First-principles data

## BaNiS2 in P4/nmm, #129, under uniaxial strain of +2% in the [110] direction, other dimensions fixed
MS2 results
DOS near E_F (about ±0.2 eV): 0.341 states/eV per atom

## hcp copper in P63/mmc, #194, under biaxial strain of +1.5% in the (10-10) plane
SevenNet-l3i5 (machine-learned potential) results
volume per atom: 11.9 A^3/atom
experiment: unstrained Cu (Fm-3m): volume 11.49 Å³/atom (180 K, diffraction)